Simulation summary

According to r²SCAN+DMFT at 600 K, paramagnetic, IrCuBa2O6 (I4/m, #87) (double counting: following, kelvin: 600) has a PM-state E_gap (DMFT) of 0.0 eV, a largest dynamically screened local magnetic moment along a single axis in the paramagnetic phase (DMFT) of 0.79 μ_B and a highest DMFT-calculated instantaneous local moment along the quantization axis of 0.92 μ_B. At the HSE06+D3 level, Zn2SrP2 (P-3m1, #164) shows a calculated smallest direct band-gap energy E_g,dir of 1.89 eV, a calculated fundamental gap including spin–orbit effects of 1.43 eV, a density of 4.74 g/cm^3 and an energy relative to competing phases of -109 meV/atom. As measured, it has a smallest direct gap of 1.89 eV (powder, diffuse reflectance) and an optical gap of 1.7 eV (an indirect gap, at an unstated temperature, from a diffuse-reflectance Tauc plot, on a powder). According to r²SCAN, the (150) surface of Ba3Pt (Cmmm) has a surface energy per unit area of 0.29 J m⁻². According to r²SCAN, AgBa (Pnma, #62) has a modulus of rigidity of 12 GPa and an elastic modulus of 30 GPa. At the r²SCAN level, CuSi2P3 (Cc) shows a calculated bandgap of 0.52 eV. At the r²SCAN+rVV10 level, InZn2PN4 (Pc, #7) shows a density of 6.01 g/cm^3, an energy relative to competing phases of 12 meV/atom and an energy of cohesion of 4.09 eV per atom. According to r²SCAN, calcium tetraboride (P4/mbm, #127) has a density of 2.65 g/cm^3, an energy relative to competing phases of -19 meV/atom, an energy of cohesion of 5.84 eV per atom and a density of states at the Fermi energy of 0.13 per eV per atom. According to r²SCAN, AlCuNi (Cmcm, #63) has a density of 7.07 g/cm^3, an energy relative to competing phases of 37 meV/atom, an energy of cohesion of 4.46 eV per atom and a density of states at the Fermi energy of 0.26 per eV per atom.